DFT results

MS2 run on GaCl3 (C2/m) finished: formation energy = -1.17 eV per atom [observed: formation enthalpy = -525 kJ/mol (298 K, thermochemical tables)]
OFR2 run on L12 ThRh3 finished: formation energy = -0.68 eV per atom [observed: formation enthalpy = -241 kJ/mol (high-temperature direct synthesis calorimetry)]
HSEsol run on AlTi4N3 MAX phase finished: formation energy = -1.70 eV per atom
BLYP run on SiS2-type BeBr2 (remark: it relaxed far from the starting structure) finished: formation energy = -1.16 eV per atom [observed: formation enthalpy = -88.4 kcal/mol (298 K)]
OFR2 run on SnP2S6 (R3) finished: formation energy = -0.31 eV per atom
BLYP run on TaCl3 (C2/m) (remark: it relaxed far from the starting structure) finished: formation energy = -1.25 eV per atom [observed: TaCl3 (phase not stated): formation enthalpy = -1.4 eV/atom (nonstoichiometric phase)]
optB86b-vdW run on monoclinic SrAl2O4 finished: formation energy = -3.23 eV per atom [observed: formation enthalpy = -2338.9 kJ/mol (298 K)]
optB86b-vdW run on LiAlO2 (P4_12_12) finished: formation energy = -2.88 eV per atom [observed: formation enthalpy = -1188.7 kJ/mol, or -3.0799 eV/atom (γ, 298.15 K, solution calorimetry)]
MS2 run on LaIr3 (R-3m) finished: formation energy = -0.47 eV per atom
vdW-DF-cx run on chalcopyrite CuAlTe2 finished: formation energy = -0.28 eV per atom
revTPSS run on ErAG (Er3Al5O12) finished: formation energy = -3.35 eV per atom
r²SCAN+rVV10 run on 1T-VSe2 (P-3m1) finished: formation energy = -0.85 eV per atom